Simulation summary

| Compound | Symmetry | System | Theory | Result | experiment |
|---|---|---|---|---|---|
| stillwellite-type LaGeBO5 | No. 144 | - | hybrid DFT (HSE06) | atomic volume 12.2 Å³/atom | volume 12.23 Å³/atom (diffraction) |
| HfZrN2 | No. 123 | - | the Boltzmann equation for a metal (r2SCAN, scaled by Ziman's formula, with PBEsol's spin-orbit correction) | phonon-limited resistivity at 77 K from the Ziman formula (r2SCAN, including any spin-orbit correction) 1.79 μΩ·cm | - |
| Si3N4 | No. 176 | temperature: 300, grain: 20 | Boltzmann equation in PET-MAD, on a structure that the potential relaxed and DFT didn't | relative weight of the Wigner coherence term in κ_lat at 300 K (BTE with an ML interatomic potential) 0.16 %; relative contribution of four-phonon processes to the scattering of heat-carrying modes at 300 K, from the Boltzmann transport equation with a machine-learned potential 2.6 %; phonon mean free path at 50% cumulative lattice thermal conductivity at 300 K (BTE, machine-learning potential) 221.0 nm; phonon thermal conductivity along a at 300 K from the BTE with MLIP force constants 110.88 W/(m K); lattice contribution to the thermal conductivity along b at 300 K (Boltzmann transport, ML interatomic potential) 110.88 W/(m K); MLIP-based BTE lattice thermal conductivity along c at 300 K 273.37 W/(m K) | Si3N4 (P63): thermal conductivity 69 W/(m K) (in the basal plane, 300 K, thermoreflectance microscopy); Si3N4 (β, P63/m): thermal conductivity 180 W/(m K) (along c, individual grain in sintered ceramic, thermoreflectance microscopy) |
| Nb4SiTe4 | No. 55 | - | r2SCAN+rVV10 | atomic volume 26.3 Å³/atom | - |
| Sr2ZnGe2OS6 | No. 113 | - | hybrid DFT (HSE06) | theoretical lowest direct bandgap 3.67 eV | band gap 3.73 eV (tetragonal) |
| Ga4GeSb2Se | I-42m | temperature: 300, mass of: Sb, mass: 75.0 | Boltzmann equation in r2SCAN+rVV10, with Sb's mass set to 75 | r2SCAN Boltzmann-transport lattice thermal conductivity κ_lat at 300 K, averaged over x, y and z, with the mass of one element artificially changed 10.15 W/(m K); largest principal value of the r2SCAN BTE lattice thermal conductivity tensor at 300 K with the mass of one element artificially altered 10.31 W/(m K); minimum over directions of the lattice thermal conductivity κl at 300 K from r2SCAN Boltzmann transport with mass substitution on one element 10.07 W/(m K); ratio of κph along the most conductive direction to that along the least conductive at 300 K with one element assigned a different mass (Boltzmann transport, r²SCAN meta-GGA) 1.02; orientationally averaged lattice thermal conductivity κl at 300 K with monoisotopic elements and mass substitution on one species (Peierls–Boltzmann equation, r2SCAN) 10.33 W/(m K); mean fractional linewidth ⟨Γ/ω⟩ at T = 300 K from the phonon BTE (r2SCAN, one element assigned a different mass) 1.10 % | - |
| AgMg2AlTe4 | I-42m | - | r2SCANh, of the electrons alone, at long wavelengths | linear birefringence 0.043; optical refractive index 2.406 | - |
| CdZnTe2 | I-42d | - | PBEsol, with the gap widened to HSE06's | high-frequency dielectric constant with the band gap corrected to the HSE06 value 7.4; static permittivity εs (HSE06-corrected band gap) 10.5 | - |
| Ti5In4Al(110) surface | No. 123 | - | DFT (r2SCAN) | work function Φ 4.03 eV | - |
| La2CdGe3 | No. 69 | - | DFT (r2SCAN) | bulk modulus B under hydrostatic conditions 66 GPa; frequency of the highest optical mode at q = 0 neglecting LO–TO splitting 232 cm-1 | - |
| YSI | Pmmn | - | the Bethe-Salpeter equation for an X-ray absorption spectrum (on r2SCAN's bands) | X-ray absorption cross section at the first maximum of the sulfur K edge from the Bethe–Salpeter equation 0.19 Mb | - |
| Cd3BeSe4 | P-43m | - | DFT (r2SCAN) | maximum electromechanical coupling coefficient k_t² 0.2 %; maximum longitudinal piezoelectric strain coefficient 2.2 pC/N; largest e33 over all crystal orientations 0.12 C m⁻²; maximum e31,f 0.11 C m⁻²; maximum longitudinal piezoelectric voltage coefficient 25.0 mV m/N; maximum energy harvesting figure of merit e31,f²/ε 0.1 GPa | - |